Calculated properties

inverse spinel MgIn2S4 (No. 74) | vdW-DF3-opt2 (remark: in the model cell's axes, which needn't be the real crystal's) | single-crystal elastic constant C11 119 GPa | single-crystal elastic constant C12 35.8 GPa | single-crystal elastic constant C13 60.8 GPa | single-crystal elastic constant C33 88.2 GPa | single-crystal elastic constant C44 37.9 GPa | single-crystal elastic constant C66 13.7 GPa
Mn5Si3O12 garnet | DFT-r2SCAN (remark: in the listed cell's axes, as a mean over any domains of the calculated C2/c structure) | single-crystal elastic constant C11 233 GPa | single-crystal elastic constant C12 114 GPa | single-crystal elastic constant C13 114 GPa | single-crystal elastic constant C33 233 GPa | single-crystal elastic constant C44 55.1 GPa | single-crystal elastic constant C66 55.1 GPa
β-GaS | AM05 (remark: it relaxed far from the starting structure; from a calculation that gave no moduli) | single-crystal elastic constant C11 79.9 GPa | single-crystal elastic constant C12 18.3 GPa | single-crystal elastic constant C13 0.7 GPa | single-crystal elastic constant C33 3.4 GPa | single-crystal elastic constant C44 0.0 GPa | single-crystal elastic constant C66 30.8 GPa [expt.: C11 155 GPa (β, neutron scattering), C12 33.4 GPa (Brillouin scattering by Polian et al.), C13 15 GPa (295 K, ultrasound), C33 36 GPa, C44 9.96 GPa, C66 44.3 GPa (Brillouin scattering by Polian et al.)]
paraelectric SbSI (Pnma) | RPBE (remark: it relaxed far from the starting structure; from a calculation that gave no moduli) | single-crystal elastic constant C11 1.6 GPa | single-crystal elastic constant C12 0.2 GPa | single-crystal elastic constant C13 0.5 GPa | single-crystal elastic constant C33 2.3 GPa | single-crystal elastic constant C44 0.0 GPa | single-crystal elastic constant C66 -0.1 GPa
inverse spinel NiFe2O4 (Imma) | RPBE (remark: in the model cell's axes, which needn't be the real crystal's) | single-crystal elastic constant C11 249 GPa | single-crystal elastic constant C12 102 GPa | single-crystal elastic constant C13 120 GPa | single-crystal elastic constant C33 223 GPa | single-crystal elastic constant C44 65.7 GPa | single-crystal elastic constant C66 49.1 GPa
KCN (No. 59) | rev-vdW-DF2 (remark: in the model cell's axes, which needn't be the real crystal's) | single-crystal elastic constant C11 28.3 GPa | single-crystal elastic constant C12 2.9 GPa | single-crystal elastic constant C13 21.2 GPa | single-crystal elastic constant C33 41.9 GPa | single-crystal elastic constant C44 2.4 GPa | single-crystal elastic constant C66 4.2 GPa
FeV2O4 (No. 227) | PBE+U (remark: in the listed cell's axes, as a mean over any domains of the calculated Fddd structure) | single-crystal elastic constant C11 219 GPa | single-crystal elastic constant C12 135 GPa | single-crystal elastic constant C13 135 GPa | single-crystal elastic constant C33 219 GPa | single-crystal elastic constant C44 73.0 GPa | single-crystal elastic constant C66 73.0 GPa
Mg7Si4O14(OH)2 (No. 5) | rVV10 (remark: in the model cell's axes, which needn't be the real crystal's) | single-crystal elastic constant C11 245 GPa | single-crystal elastic constant C12 63.5 GPa | single-crystal elastic constant C13 84.1 GPa | single-crystal elastic constant C33 269 GPa | single-crystal elastic constant C44 83.9 GPa | single-crystal elastic constant C66 79.5 GPa
Cs (No. 229) | revPBE+D3 (remark: from a calculation that gave no moduli) | single-crystal elastic constant C11 2.2 GPa | single-crystal elastic constant C12 1.8 GPa | single-crystal elastic constant C13 1.8 GPa | single-crystal elastic constant C33 2.2 GPa | single-crystal elastic constant C44 1.5 GPa | single-crystal elastic constant C66 1.5 GPa [expt.: C11 2.47 GPa (bcc, single crystal, 78 K), C12 2.06 GPa (cubic, single crystal, 78 K), C44 1.48 GPa (bcc, single crystal, 78 K)]
TiOCl (No. 59) | B3LYP (remark: it relaxed far from the starting structure; from a calculation that gave no moduli) | single-crystal elastic constant C11 67.0 GPa | single-crystal elastic constant C12 20.2 GPa | single-crystal elastic constant C13 0.0 GPa | single-crystal elastic constant C33 0.1 GPa | single-crystal elastic constant C44 0.2 GPa | single-crystal elastic constant C66 35.2 GPa
A15 Cr3Si | HSE06+D3 (remark: in the listed cell's axes, as a mean over any domains of the calculated R-3c structure) | single-crystal elastic constant C11 206 GPa | single-crystal elastic constant C12 61.7 GPa | single-crystal elastic constant C13 61.7 GPa | single-crystal elastic constant C33 206 GPa | single-crystal elastic constant C44 94.8 GPa | single-crystal elastic constant C66 94.8 GPa [expt.: C11 416 GPa, C12 98.7 GPa, C44 129 GPa]
rutile CoF2 | revTPSS (remark: from a calculation that gave no moduli) | single-crystal elastic constant C11 95.8 GPa | single-crystal elastic constant C12 115 GPa | single-crystal elastic constant C13 91.7 GPa | single-crystal elastic constant C33 198 GPa | single-crystal elastic constant C44 35.5 GPa | single-crystal elastic constant C66 83.8 GPa
ilmenite FeTiO3 | r²SCAN+U (remark: in the listed cell's axes, as a mean over any domains of the calculated P-1 structure) | single-crystal elastic constant C11 315 GPa | single-crystal elastic constant C12 166 GPa | single-crystal elastic constant C13 120 GPa | single-crystal elastic constant C33 251 GPa | single-crystal elastic constant C44 54.1 GPa | single-crystal elastic constant C66 74.6 GPa
rhombohedral Sb (No. 166) | BLYP (remark: it relaxed far from the starting structure; from a calculation that gave no moduli) | single-crystal elastic constant C11 27.3 GPa | single-crystal elastic constant C12 5.7 GPa | single-crystal elastic constant C13 0.0 GPa | single-crystal elastic constant C33 0.2 GPa | single-crystal elastic constant C44 0.1 GPa | single-crystal elastic constant C66 10.8 GPa [expt.: C11 101.3 GPa (single crystal, 295 K), C12 34.5 GPa (single crystal, 295 K), C13 29.2 GPa (single crystal, 295 K), C33 45 GPa (single crystal, 295 K), C44 39.5 GPa (single crystal, 298 K), C66 34.2 GPa (single crystal, ultrasonic pulse echo)]
BaV6O11 (No. 194) | AM05 (remark: in the listed cell's axes, as a mean over any domains of the calculated P6_3mc structure) | single-crystal elastic constant C11 356 GPa | single-crystal elastic constant C12 151 GPa | single-crystal elastic constant C13 125 GPa | single-crystal elastic constant C33 217 GPa | single-crystal elastic constant C44 93.3 GPa | single-crystal elastic constant C66 103 GPa
W5B21 (No. 176) | r²SCAN0 (remark: perhaps far from converged in the k-mesh; in the model cell's axes, which needn't be the real crystal's) | single-crystal elastic constant C11 685 GPa | single-crystal elastic constant C12 110 GPa | single-crystal elastic constant C13 150 GPa | single-crystal elastic constant C33 606 GPa | single-crystal elastic constant C44 281 GPa | single-crystal elastic constant C66 288 GPa
SiB6 (Pm-3m) | revPBE+D3 (remark: D3 may have made this false; from a calculation that gave no moduli) | single-crystal elastic constant C11 444 GPa | single-crystal elastic constant C12 35.2 GPa | single-crystal elastic constant C13 35.2 GPa | single-crystal elastic constant C33 444 GPa | single-crystal elastic constant C44 -13.0 GPa | single-crystal elastic constant C66 -13.0 GPa